Simulation summary

ordered Hf0.5Ti0.5O2 (space group C2/m) (+1.5% uniaxial deformation along [010]) was studied in SevenNet-0 (machine-learned potential), where its atomic volume equals 13.0 Å3/atom. Within PBEsol, YGaN2 (space group P3m1) is found to have an electron band mass of 0.14 mₑ. As measured, BiSbSe2Te (alloy, R-3m) has a band gap of 0.16 eV (300 K, onset of infrared transmittance). Within PBE+D3(BJ), BiSbSe2Te (space group P2/m) is found to have a calculated band gap of 0.31 eV. PdNiGe2 (space group Pmn21) (ε_biax = -3.6% in the (001) plane) was studied in PBE, where its calculated band gap equals 0.00 eV. As measured, ZnIn2Se4 (I-4) has a band gap of 1.82 eV. Within PBEsol, ZnIn2Se4 (space group Fd-3m) is found to have a calculated band gap of 0.18 eV. Ba3Al3SiGe2 (space group R32) was studied in PBE, where its D(E) averaged from about 0.2 eV below to about 0.2 eV above EF equals 0.563 states/eV per atom. Within r²SCAN, YInSi2O7 (space group C2) is found to have a calculated band gap of 4.09 eV. LaLuAl2O6 (space group I-42m) (+1% uniaxial deformation along [110]) was studied in r²SCAN+rVV10, where its calculated minimum direct energy gap equals 4.357 eV. K2SeBr6 (space group Fm-3m) (under 2 GPa pressure) was studied in SCAN, where its electron band mass equals 0.25 mₑ. Within LDA, In5Bi3 (space group I4/mcm) (-3% uniaxial strain along [110]) is found to have an atomic volume of 26.9 Å3/atom. In experiments on ScNbO4 (monoclinic wolframite-type, P2/c), the band gap is 4.8 eV (powder, UV-vis diffuse reflectance). Within GW (G₀W₀@LDA), ScNbO4 (space group P-4m2) is found to have a calculated minimum direct energy gap of 3.311 eV. Within PBE, murashkoite (FeP) (remark: doubtful) is found to have a D(E) averaged from about 0.2 eV below to about 0.2 eV above EF of 0.232 states/eV per atom. Within PBE, Mg2AlNbO6 (space group R3) (R3 ordering, 77% unlike pairs) is found to have a crystal density of 4.224 g/cm^3, a mean nearest-neighbour distance of 1.946 Å, an a-axis lattice constant of 5.114 Å and a cell length c of 27.54 Å. CdMnSSe (space group P3m1) (spins ferromagnetic) was studied in PBE, where its bulk elastic modulus equals 51 GPa. ScPb2TaO6 (space group Pmm2) was studied in LDA (remark: doubtful: it includes the strain energy of another functional's geometry), where its ΔHf equals -2.66 eV per atom. Within GFN1-xTB (tight binding), Ga2AlAs3 (space group Imm2) (+1.6% (001) biaxial strain, out-of-plane dimension fixed) is found to have an energy relative to the unstrained structure of 4.400 meV/atom and an average in-plane stress (tensile positive) of 1.811 GPa.